Simulation summary

ilmenite-type MgSnO3 (R-3), (0001) surface, 4.7 Å film; rigid-ion Morse (force field); surface formation energy: 0.92 J/m^2
SnPb3F8 (Pm-3m); PET-MAD-S 1.6 (machine-learned potential); ΘD (elastic): 235.3 K
orthorhombic MgGeN2 (100) surface, 5.5 Å film; HSE06@PBE; calculated direct gap Eg,dir: 2.791 eV; vs experiment: MgGeN2 (Pna21): band gap 4.28 eV (film, optical transmittance)
gallium aluminum nitride (GaAl2N3) (#36), neutral N vacancy (V_N) (site 3 of 3), 48-atom cell; GGA-PBEsol; calculated largest energy gap near the Fermi level: 2.498 eV; calculated gap between the highest occupied and lowest unoccupied levels: 0.346 eV; vs experiment: GaAl2N3 (alloy, P63mc): band gap 4.87 eV (film, optical transmittance and reflectance)
Mg-Hg compound MgHg2, (001)-oriented film, about 14 Å thick (on the ordered crystal's own axes), with Ag for the outermost Hg; vdW-DF-C09; density of states N(E) averaged over approximately EF ± 0.2 eV: 0.374 states/eV per atom
ordered Ge1.5Si1.5N4 (#146), substitutional O on the N site (O_N) (next to 2 Ge and 1 Si), 1 in 16; GGA-PBE; total spin magnetic moment of the cell: 0.926 μ_B; highest spin magnetic moment among all atomic sites: 0.189 μ_B
BaCa2NBi (#123); GGA-PBEsol; bulk modulus B0: 49 GPa
CeMg2Si2-type BaPd2As2, neutral As antisite on the Pd site (As_Pd), 30-atom cell; r²SCAN; mean outward relaxation of the nearest neighbours around the defect: 0.173 Å; largest displacement of a host atom: 0.177 Å
Hf-Ru-Ni compound Hf2RuNi (#123); GGA-PBEsol; elastic stiffness constant C13: 132.7 GPa; elastic stiffness constant C33: 254.5 GPa; elastic stiffness constant C44: 63.63 GPa; Poisson's ratio (Hill): 0.332; longitudinal acoustic velocity (polycrystalline average): 4.520 km/s; vt (polycrystal): 2.268 km/s
sodium lanthanum zirconium oxide (NaLaZr2O6) (#121); MACE-MPA-0+D3(BJ) (machine-learned potential); volume: 13.7 Å3/atom
indium gallium aluminum nitride (InGaAlN3) (#156), substitutional C on the N site (C_N) (next to 1 Ga and 3 In), 1 in 18; HSE06+D3(BJ); calculated largest energy gap near the Fermi level: 1.109 eV; calculated gap between the highest occupied and lowest unoccupied levels: 0.000 eV
indium phosphide (InP), (10-10)-oriented film, about 10 Å thick, with Sb for the outermost P; GGA-PBE (remark: doubtful); density of states N(E) averaged over approximately EF ± 0.2 eV: 0.406 states/eV per atom
platinum nickel silicide (PtNiSi2) (#31), (100) face, 5.2 Å film; GGA-PBEsol; work function φ: 4.73 eV
wurtzite ZnS (10-10) surface, 6.7 Å film; HSE06@PBE; calculated direct gap Eg,dir: 3.466 eV; vs experiment: bulk ZnS (2H, P63mc): band gap 3.91 eV (2 K, gap at Gamma)
Lu-Zr-Pt-Au compound LuZrPt3Au (#8); r²SCAN (remark: doubtful: it includes the strain energy of another functional's geometry); E_f: -1.03 eV per atom
PbSnSTe (R3m), neutral Te vacancy, 28-atom cell, from the pure elements; GGA-PBE (remark: doubtful: it includes the strain energy of another functional's geometry); formation enthalpy: 1.11 eV